FePtNi2 in R-3m by DFT-PBEsol -> lattice constant a 2.607 Å, lattice constant c 24.64 Å, density 12.65 g/cm³, mean distance to the nearest neighbour 2.484 Å
Mn2NAs in P-6m2 by DFT-PBEsol (remark: doubtful) -> energy of formation -0.14 eV/atom
WMoO6 in Pmn2_1, (010) biaxial strain, ε = +2% by r2SCAN+rVV10 -> calculated band gap 1.96 eV
Ca4Bi2O in I4/mmm, +3% uniaxial strain along [001] by DFT-PBEsol (remark: doubtful) -> mean electronic relative permittivity 11.83, long-wavelength refractive index (mean over directions) 3.439
Ta in Im-3m by DFT-PBE -> volume 18.3 Å³/atom; vs measured: volume = 18.01 Å³/atom (diffraction)
HfVO4 in Cmmm, uniaxial strain ∥ [100]: +0.8% by DFT-PBEsol -> net moment 0.17 μB/atom
ZrTiO4 in Cmmm, (001) biaxial strain, ε = +1% by DFT-PBEsol -> hole mass (harmonic mean over directions) 2.200 m_e
Ag2PdSn in Pm by DFT (r2SCAN) (remark: doubtful: it includes the strain energy of another functional's geometry) -> energy of formation -0.14 eV/atom
SnSi3O8 in C2 by DFT-PBE -> shortest distance from O to its first shell of neighbours 1.623 Å, longest distance from O to its first shell of neighbours 1.641 Å
BaSrTi2O6 in Imm2, (001) biaxial strain, ε = -0.75% by MACE-MPA-0 (machine-learned potential) -> energy relative to the unstrained cell 1.536 meV/atom, mean in-plane stress, positive in tension -2.577 GPa
HfMoN2 in P-6m2, -0.8% biaxial strain in the (10-10) plane by DFT-PBEsol -> lattice constant c 5.720 Å, density 11.86 g/cm³, mean distance to the nearest neighbour 2.179 Å, shortest distance from Mo to its first shell of neighbours 2.147 Å, longest distance from Mo to its first shell of neighbours 2.156 Å, strain normal to the (10-10) plane 0.530 %
GaAlSb2 in R3m by DFT-PBE -> calculated smallest direct gap 0.153 eV
Fe2O3 in R-3c, (0001) biaxial strain, ε = -0.8% by DFT-PBEsol (remark: doubtful: the cells may be in different spin or electronic states, so their differences needn't come from the stated change) -> density of states within about 0.2 eV of the Fermi level 1.524 states/eV per atom, energy relative to the unstrained cell 53.14 meV/atom, mean in-plane stress, positive in tension -0.565 GPa
YTe in Fm-3m, using the LaTe cell parameters by DFT (LDA) (remark: without LO-TO splitting) -> top optical phonon 125 cm-1
SbGaN2 in P3m1 by DFT-PBE -> lowest optical phonon at the zone centre (negative if imaginary) 68.76 cm⁻¹
BiVS4 in P-6m2, +2.4% uniaxial strain along [1-100] by PBE+D3(BJ) -> net moment 0.12 μB/atom
FeHg3OF6 in P6_3mc by PBE+U -> energy of formation -1.68 eV/atom
wurtzite GaP in P6_3mc by DFT (LDA) -> volume 19.7 Å³/atom; vs measured: GaP (F-43m): volume = 20.24 Å³/atom (diffraction)
La2ScAlO6 in P4/mmm by DFT-PBEsol -> calculated band gap 2.87 eV
FeSi-type RuSi by DFT (r2SCAN) -> volume 13.0 Å³/atom
SnZnO2 in P3m1 by DFT (r2SCAN) -> energy of formation -1.23 eV/atom
LaYAl2O6 in R32, uniaxial strain ∥ [0001]: +1.2% by MACE-MPA-0 (machine-learned potential) -> volume 10.9 Å³/atom
Ga2ScAlO6 in R-3 by MACE-MPA-0 (machine-learned potential) -> shear modulus (Hill average) 90.87 GPa, Young's modulus (Hill average) 229.7 GPa, elastic constant C11 347.3 GPa, elastic constant C12 133.0 GPa, elastic constant C13 69.90 GPa, elastic constant C33 254.0 GPa
Hf3SnO8 in Amm2, +1.2% biaxial strain in the (001) plane by PET-MAD-S 1.6+D3(BJ) (machine-learned potential) -> volume 11.3 Å³/atom
Sr2AlTaO6 in P4/mmm, (001) biaxial strain, ε = +2% by DFT-PBEsol -> strain normal to the (001) plane -1.247 %
trigonal Se in P3221, -2.4% biaxial strain in the (0001) plane by optB88-vdW -> lowest optical phonon at the zone centre (negative if imaginary) 117.8 cm⁻¹
AgPd2Sn in F-43m by SCAN -> calculated band gap 0.00 eV
Ni3Si in Pm-3m by DFT (LDA) -> mean Fermi velocity 1.641 10⁵ m/s
Al4AsSb3 in I-42m, (001) biaxial strain, ε = -1.2% by DFT-PBEsol -> lowest optical phonon at the zone centre (negative if imaginary) 64.64 cm⁻¹
Ba4BiSb in I4mm, (001) biaxial strain, ε = -3% by AM05 -> volume 40.5 Å³/atom
Y4Sb2S3 in P-43m by hybrid DFT (HSE06) -> calculated smallest direct gap 0.549 eV
Cs2LuAgI6 in Fm-3m by PBE0@PBE -> calculated smallest direct gap 4.027 eV